DFT results

[LDA] (001)-oriented Pd₄Se surface (P-42₁c, tetragonal), thickness t = 5.6 Å: electron work function = 5.19 eV
[PBEsol] (001)-oriented MnFe₂Co₂ surface (Immm, orthorhombic), thickness t = 18.4 Å (remark: doubtful): net magnetic moment μ = 0.89 μ_B/atom
[PBE] Na₂TaNbO₆ (R3, rhombohedral): ΔHf = -2.58 eV/atom
[PBEsol] TiVS₂, (010) surface slab, roughly 12 angstroms thick, using the ordered phase's crystallographic axes, outermost titanium atoms replaced by chromium (remark: doubtful): electron work function = 3.60 eV
[r²SCAN+rVV10] ReAg₂Cl₆ (R-3, rhombohedral), two-dimensional structure, 1-layer slab: ionisation energy = 6.71 eV
[RPBE] rock salt cesium fluoride (Fm-3m, cubic): theoretical lowest direct band-gap energy E_dir = 5.502 eV
[rev-vdW-DF2] MoSeTe (P-6m2, hexagonal), neutral Te vacancy, supercell of 24 atoms: mean outward displacement of first-shell atoms from the defect site = -0.098 Å, largest displacement magnitude among host-lattice atoms = 0.129 Å
[PET-OMAD-S+D3(BJ) (machine-learned potential)] (010)-oriented CdZnSe₂ surface (Cm, monoclinic), thickness t = 10.3 Å: E_surf = 0.55 J/m^2
[PBE] PtPdSi2 (Pmn21), (100) surface, 5.4 Å film: E_surf = 1.35 J/m^2
[PET-OMat-S (machine-learned potential)] rock-salt LaS (Fm-3m), (001) surface, 11.6 Å film: E_surf = 0.53 J/m^2
[rSCAN] ScTiN₂ (P4/mmm, tetragonal): density of states within about 0.4 eV of the Fermi energy = 0.284 states/eV per atom
[SevenNet-l3i5 (machine-learned potential)] Ru₂IrCo (I4/mmm, tetragonal) (remark: without LO-TO splitting): maximum zone-center phonon frequency (no LO-TO splitting) = 198 cm-1
[PBE+D3(BJ)-ATM] In2SeS (P-3m1), sheet, 3 layers (remark: doubtful): E_vac − E_CBM = 4.88 eV
[MACE-MPA-0 (machine-learned potential)] silica (P2₁, monoclinic): average volume per atom = 15.8 Å³ per atom [observed: SiO2 (P3121): volume 12.58 Å³/atom (diffraction)]
[PBEsol] B₆P₅N (P31m, trigonal) (remark: doubtful: it includes the strain energy of another functional's geometry): ΔHf = -0.44 eV/atom
[PBEsol] Co₂CuAu₃In₆ (P2/m, monoclinic): density of states within about 0.4 eV of the Fermi energy = 0.497 states/eV per atom, spin polarization ratio near the Fermi energy = -23.09 %, highest spin magnetic moment among all atomic sites = 0.782 Bohr magnetons, mixing energy relative to CoAuIn₂ and CuAuIn₂ in the Cmmm structure = -8.189 meV atom⁻¹
[LDA] NbWS4 (Pm), sheet, 2 layers: electron work function = 6.19 eV
[PBEsol] (0001)-oriented rhombohedral yttrium oxyfluoride surface (R-3m, rhombohedral), thickness t = 18.8 Å: ionisation energy = 6.41 eV
[PBEsol] (100)-oriented KHg₂ surface (Imma, orthorhombic), thickness t = 7.6 Å: E_surf = 0.31 J/m^2
[r2SCAN] rhombohedral bismuth (R-3m, rhombohedral) (remark: doubtful): density of states within about 0.2 eV of the Fermi energy = 0.051 states/eV per atom
[PBE] θ-TaN (P-6m2): average volume per atom = 10.9 Å³ per atom [observed: volume 10.78 Å³/atom (diffraction)]
[PBE] (110)-oriented Li₂ClBr surface (P4/mmm, tetragonal), thickness t = 10.7 Å: ionisation energy = 6.89 eV
[PBEsol] (001)-oriented CoCu₂ surface (I4/mmm, tetragonal), thickness t = 11.0 Å: E_surf = 1.89 J/m^2
[PBEsol] L12 PtAu3 (Pm-3m), neutral Au interstitial, 32-atom cell, Pt-rich (remark: doubtful): energy of formation = 4.50 eV
[PW91] (110)-oriented zinc blende aluminum antimonide surface, thickness t = 8.8 Å: theoretical lowest direct band-gap energy E_dir = 1.395 eV [observed: bulk AlSb (F-43m): smallest direct gap 2.32 eV]
[PBEsol] Cu3Au-type Ag₃In, neutral In vacancy, supercell of 32 atoms (remark: doubtful: the k-mesh, or the interpolation on it, may be too coarse): density of states within about 0.4 eV of the Fermi energy = 0.281 states/eV per atom
[PBEsol] L12 Fe₃Pt, Cu substitutional on Pt, substituted fraction x = 1/8: a = 3.661 Å, mean distance between the dopant and its 12 nearest neighbours = 2.547 Å, relative change in volume per atom = -1.043 %
[PBEsol] (11-20)-oriented delafossite PdCoO₂ surface, thickness t = 7.2 Å: density of states within about 0.2 eV of the Fermi energy = 0.678 states/eV per atom
[PBE] (100)-oriented epsilon-tricopper antimonide surface, thickness t = 8.6 Å: density of states within about 0.2 eV of the Fermi energy = 0.262 states/eV per atom
[SevenNet-0 (machine-learned potential)] Sc₃AlN₄ (Pm-3m, cubic): average volume per atom = 10.8 Å³ per atom
[BLYP] Pt₃Ag (Cmmm, orthorhombic), neutral Pt vacancy (site 1 of 2), 32-atom simulation cell, +0.5% equibiaxial strain parallel to (110): density of states within about 0.4 eV of the Fermi energy = 0.846 states/eV per atom
[SevenNet-l3i5 (machine-learned potential)] Hf₃Co₂Ge₃ (Cmcm, orthorhombic) (remark: without LO-TO splitting): maximum zone-center phonon frequency (no LO-TO splitting) = 280 cm-1